Computed values

Crystal & Space group & Theory & Result & experiment \\
\hline
ScAu$_2$ & I4/mmm, no. 139 & r2SCAN & ΔH$_f$ -0.9 eV atom⁻¹ & formation enthalpy = -250.2 kJ/mol (high-temperature direct synthesis calorimetry) \\
anatase-type TaON & - & r2SCAN & minimum Ta–N interatomic distance 1.94 Å; minimum Ta–O interatomic distance 1.97 Å & - \\